| Compound | Symmetry | Case | Theory | Bulk modulus [GPa] | experimental value |
|---|---|---|---|---|---|
| tetragonal Ba₂ZrPbO₆ | P4/mmm | - | SevenNet-l3i5 (machine-learned potential) | 126 | - |
| trigonal Ga₂SeS | P3̄m1 | - | DFT-LDA | 35 | - |
| trigonal InGaPSb | P3m1 | on the lattice of InGaAsSb | GGA-PBE | 38 | - |
| trigonal Al₄NbC₄ | P3̄m1 | - | SevenNet-0 (machine-learned potential) | 177 | - |
| orthorhombic Zn₄HgTe₅ | Imm2 | - | GGA-PBE | 42 | - |
| B1 ZrN | - | - | LAK | 251 | bulk modulus 248 GPa |
| trigonal Na₆Te₅O | P31m | - | MACE-MPA-0 (machine-learned potential) | 20 | - |
| rock-salt ScN | Fm3̄m | - | PBE+rVV10L | 204 | bulk modulus 221 GPa (powder, synchrotron XRD in a diamond anvil cell to 53.9 GPa) |
| cubic GeSnO₃ | Pm3̄m | - | GGA-PBE | 152 | - |
| rhombohedral Ge₃Si₇ | R3m | - | PET-OMAD-S (machine-learned potential) | 81 | - |
| rhombohedral Fe₂CO | R3̄m | - | PET-OMat-S (machine-learned potential) | 104 | - |
| orthorhombic GeMoS₄ | Imma | - | PET-MAD-S 1.6 (machine-learned potential) | 54 | - |